First-principles data

Compound & Symmetry & System & expt. & Method & Remark & Theoretical minimum direct energy gap [eV] \\
\hline
BaSe & Fm-3m & on the lattice of BaS & unstrained BaSe (NaCl type, Fm-3m): smallest direct gap 3.66 eV (single crystal, 2 K, direct gap at X point) & HSEsol & - & 2.719 \\
SrAs$_2$O$_6$ & P-31m & P = 8 GPa & - & PBE0@PBE & - & 7.067 \\
PbPSe3 & - & sheet & - & HSE06@PBE & - & 2.442 \\
SnSi$_6$Ge$_7$ & R3 & biaxially strained by +1.6% in the (0001) plane & - & PBE0@PBE & - & 2.199 \\
WMoS$_2$Se$_2$ & P-6m2 & - & WMoS2Se2 (alloy, P63/mmc): optical gap 1.74 eV (nanostructure, UV-Vis absorbance) & GFN1-xTB (tight binding) & doubtful: it relaxed to a cell whose proportions differ from the given one's by over 8% & 0.521 \\
InGa$_3$N$_4$ & P3m1 & -3% strain along [0001], no Poisson relaxation & InGa3N4 (alloy, P63mc): band gap 2.55 eV (film, 105 nm, 295 K, optical transmission) & HSE06@PBE & - & 2.121 \\
dilithium telluride (Li$_2$Te) & Fm-3m & P = 4 GPa & - & GW (G₀W₀@PBE) & - & 5.098 \\
In$_2$AlGaO$_6$ & R3 & P = 9 GPa & - & DFT-PBEsol & - & 2.404 \\
alpha-LiAlO2 & R-3m & -0.5% biaxial strain in the (0001) plane & - & HSE06@PBE & - & 8.518 \\
Al$_6$Se$_7$ & P2$_1$/m & +2% (100) biaxial strain, out-of-plane dimension fixed & - & DFT-HSE06 & doubtful: the step to a band edge, which was taken from another method's bands, may not hold here & 0.543 \\
2H-SnS2 & P-3m1 & +1% uniaxial strain along [1-100], other dimensions held & unstrained SnS2 (CdI2 type, P-3m1): smallest direct gap 2.88 eV (single crystal, forbidden direct transitions, optical absorption) & PBE+D3(BJ) & - & 1.635 \\
BeSO4 & F-43m & - & - & DFT-HSE06 & - & 7.845 \\
wurtzite indium monophosphide & - & - & InP (P63mc): band gap 1.42 eV (nanostructure, 300 K, photoluminescence) & mBJ & - & 1.491 \\
rubidium chloride (RbCl) & Pm-3m & biaxially strained by +0.5% in the (110) plane & unstrained RbCl (NaCl type, Fm-3m): band gap 8.2 eV & HSE06@PBE & - & 6.489 \\
Ba$_2$SrSn$_3$O$_9$ & P4/mmm & biaxially strained by +3% in the (001) plane & - & DFT-PBE & - & 1.140 \\
Ga$_4$Al$_2$P$_3$As$_3$ & P3m1 & [11-20] axis strained uniaxially by -1% & - & DFT-r2SCAN & - & 1.229 \\